{"compound": "GeBi₂P₂I₂", "space_group": "R-3m", "method": "r2SCAN+rVV10", "remark": "doubtful: the gap is so narrow that the bands may be crossed or inverted", "calculated min. direct gap [eV]": 0.132}
{"compound": "Cd₂NF", "space_group": "R-3m", "system": "uniaxial [0001] strain of +1.5%", "method": "PBEsol", "average DOS within approximately ±0.2 eV of the Fermi level [states/eV per atom]": 0.165, "average band velocity magnitude at E_F [10⁵ m/s]": 2.327}
{"compound": "Si₆GeSn₅", "space_group": "P3m1", "method": "PET-OMat-S+D3(BJ) (machine-learned potential)", "modulus of rigidity (Hill average) [GPa]": 34.36, "isotropic Young's modulus in the Voigt–Reuss–Hill (VRH) scheme [GPa]": 83.03, "elastic tensor component C11 [GPa]": 94.52, "elastic tensor component C12 [GPa]": 26.37, "elastic tensor component C13 [GPa]": 15.20, "elastic tensor component C33 [GPa]": 125.7}
{"compound": "ScBN2", "space_group": "Cm", "system": "-1% biaxial strain in the (001) plane", "method": "CHGNet 0.3.0 (machine-learned potential)", "average volume per atom [Å3/atom]": 9.6}
{"compound": "HfZrTi₂Ir₄Si₄", "space_group": "Pm", "system": "under +4.5% shear between [100] and [010]", "method": "RPBE", "average DOS within approximately ±0.4 eV of the Fermi level [states/eV per atom]": 0.602}
{"compound": "ordered Ga₀.₅Al₀.₅Bi", "space_group": "P-4m2", "method": "PBE", "lattice parameter along the a axis [angstrom]": 4.566, "unit-cell edge length c [angstrom]": 6.421, "volumetric mass density [g/cm3]": 6.383, "average nearest-neighbor distance [angstrom]": 2.790, "minimum first-shell distance around Bi [angstrom]": 2.789, "longest Bi–neighbour distance in the first coordination sphere [angstrom]": 2.793}
{"compound": "Ba₂ZrTiO₆", "space_group": "P4/mmm", "method": "RPBE", "electron band mass [m₀]": 0.73}
{"compound": "CoVSi₂", "space_group": "P2₁", "method": "MACE-MPA-0 (machine-learned potential)", "minimum optical phonon frequency ω_min at the Γ point (imaginary modes negative) [cm-1]": 147.8}
{"compound": "ScRuGe2", "space_group": "Fm-3m", "method": "revPBE", "average volume per atom [Å3/atom]": 16.6}
{"compound": "famatinite Cu₃SbS₄", "system": "-0.75% biaxial strain parallel to (001)", "method": "LDA", "average volume per atom [Å3/atom]": 18.5, "measured": "unstrained Cu3SbS4 (I-42m): volume = 19.55 Å³/atom (diffraction)"}
{"compound": "Cd₂MnS₃", "space_group": "Imm2", "system": "uniaxial [010] strain of +0.75%", "method": "CHGNet 0.3.0+D3(BJ) (machine-learned potential)", "E_strained − E_unstrained [meV/atom]": 0.051, "σ_uniaxial (tensile > 0) [GPa]": 0.175}
{"compound": "W2TaReS8", "space_group": "P-6m2", "method": "PBE+D3(BJ)", "average volume per atom [Å3/atom]": 17.7}
{"compound": "Sn₅Ge", "space_group": "Cm", "system": "+2.4% biaxial strain parallel to (010)", "method": "PBEsol", "average DOS within approximately ±0.4 eV of the Fermi level [states/eV per atom]": 0.131, "E_strained − E_unstrained [meV/atom]": 7.774, "mean in-plane normal stress in the tension-positive convention [GPa]": 1.549}
{"compound": "Al", "space_group": "Ia-3d", "method": "SevenNet-l3i5 (machine-learned potential)", "average volume per atom [Å3/atom]": 24.2, "measured": "Al (Fm-3m): volume = 16.60 Å³/atom (diffraction)"}
{"compound": "SnSiC2", "space_group": "P-4m2", "system": "-1.6% uniaxial strain along [100]", "method": "PET-MAD-S 1.6 (machine-learned potential)", "E_strained − E_unstrained [meV/atom]": 3.685, "σ_uniaxial (tensile > 0) [GPa]": -5.651}
{"compound": "PbO (lead monoxide)", "space_group": "Pmn2₁", "method": "GLLB-SC", "calculated band-gap energy [eV]": 3.37, "measured": "PbO (tetragonal, P4/nmm): band gap = 1.9 eV (indirect)"}